Formula  Symmetry  Theory  Calculated energy gap [eV]  measured
rhombohedral Ta₃CsO₈  R3̄m  HSE06  4.5  -
tetragonal Al₂Ru  I4/mmm  HSE06  0.5  Al2Ru (Fddd): band gap 0.3 eV (polycrystal, 95% dense, Arrhenius fit of resistivity above 500 K)
orthorhombic HgGeS  Cmc2₁  HSE06  0.5  -
monoclinic Au₃LuO₆  C2/m  r2SCAN  1.4  -
SiO2  Cc  HSE06  7.5  SiO2 (phase not stated): band gap 9.0 eV (300 K)
Ra2BaNb2O8  C2/c  HSE06  5.8  -
NiCl2  P-3m1  HSE06+D3  4.2  NiCl2 (phase not stated): band gap 4.7 eV (charge-transfer gap)
TiO2  P2/m  HSE06  3.9  TiO2 (tetragonal): band gap 3.05 eV
Zr(TeO3)2  Pa-3  DD-r²SCANH with spin-orbit coupling  5.7  -
V2FeNiGe2  P-4m2  HSE06  0.7  -
monoclinic Sn₂TeSe  P2₁/c  HSE06  0.9  -
tetragonal Ta₂TiO₄N₂  P4₂/mnm  HSE06  2.9  -
rhombohedral Cu₉Ni₆Mn₂Gd₂  R3̄m  r2SCAN  0.0  -
hexagonal gallium(III) nitride (GaN)  P6₃cm  HSE06  2.8  GaN (P63mc): band gap 3.44 eV (direct)
tetragonal Ba₂SiAs₄  I4̄2d  HSE06  1.2  -
cubic Rh₂ZnSe₄  Fd3̄m  r²SCAN+rVV10  0.7  -
monoclinic MoWTiO₈  P2₁  HSE06  2.9  -
monoclinic AlCo₃Cu₄O₈  P2/m  r²SCAN+U  1.7  -
rhombohedral SiB₂S₃  R3̄m  HSE06  0.3  -
GaGeCN  P3m1  HSE06  3.1  -
orthorhombic LuRbF₄  Cmcm  r2SCAN  6.2  -
monoclinic trifluorosulfonium tetrafluoroborate ((SF₃)(BF₄))  P2₁/m  HSE06  7.7  -
trigonal Sn₂Sb₂Te₂Se₃  P3̄m1  HSE06  0.2  -
tetragonal CdHg₂MgSe₄  I4̄2m  HSE06  1.1  -